DFT-LDA gives Sc2Ni2Sn [P4/mbm, #127] a unit cell dimension a of 6.992 Å, a unit cell dimension c of 3.247 Å, a density ρ of 6.821 g/cc, an average nearest-neighbor distance of 2.581 Å and a shortest interatomic distance d_min of 2.461 Å. When it is measured, a = 7.093, c = 3.38 Å (diffraction).

DFT (PBE) gives CuAg3Cl4 [P-43m, #215] an ω_max(Γ) of the simulation cell of 214.7 1/cm and a formation energy referenced to the F-43m phases of CuCl and AgCl of 2.033 meV atom⁻¹.

r2SCAN meta-GGA predicts that alpha-quartz GeO2 has a calculated E_g^dir of 4.117 eV. Measurements on GeO2 (P3121) find a band gap of 6.6 eV (hexagonal, quartz type).

DFT (PBE) predicts that the (110) face of SiO2 [I-4, #82] (18.8 Å film) has a surface formation energy of 1.6 J/m^2. Experimentally, SiO2 (phase not stated) has a mean surface energy of 0.287 J/m² (surface free energy in vacuo).